Calculations on a V_Al[0] center (next to 2 N) in Al2 As3 Ga6 N5 (P1) (32-atom simulation cell, with respect to the elemental phases) with HSE06 (remark: doubtful: it includes the strain energy of another functional's geometry) yield a defect formation energy of 2.6 eV. Calculations on Mg1 N2 Ti1(101̄0) surface (R3̄m) (3.5 Å slab) with HSE06 (remark: doubtful: it includes the strain energy of another functional's geometry) yield a specific surface energy of 2.4 J m-2. Calculations on Ca1 Sn1 Zn1 (Pnma) with PBEsol yield a cell volume per atom of 23 Å³/atom. Measurements on Ca1 Sn1 Zn1 (P63mc) find a volume of 23.86 Å³/atom (diffraction). Calculations on Pt4SSe6Te (P1) with HSE06 yield a density of states within about 0.4 eV of the Fermi energy of 0.142 states/eV per atom. With r2SCAN, we obtain for a Pd_Ni center (4-fold site) in Ca2 Ni3 Rh1 Sb4 (C222) (site fraction 1/9) a c-axis lattice parameter of 10.13 Å, an average distance from the dopant site to its 4 nearest neighbors of 2.726 Å and a relative change in mean atomic volume of 0.774 %. Calculations on Ag3 Rb1 Te2(110) surface (C2/m) (4.3 Å slab) with HSE06 (remark: doubtful: it includes the strain energy of another functional's geometry) yield a specific surface energy of 0.2 J m-2. With r2SCAN, we obtain for an Au_Ag center (site 1 of 2) in Ag3 Ti1 Zn12 (P4/mmm) (site fraction 1/6) an a of 4.012 Å, a c-axis lattice parameter of 14.72 Å, an average distance from the dopant site to its 12 nearest neighbors of 2.762 Å and a relative change in mean atomic volume of 0.054 %. With PBEsol, we obtain for Be2 F5 Rb1 (C2) a computed largest spacing between adjacent energy levels near the Fermi level of 7.247 eV and a computed energy of the lowest unoccupied state relative to the highest occupied state of 7.247 eV.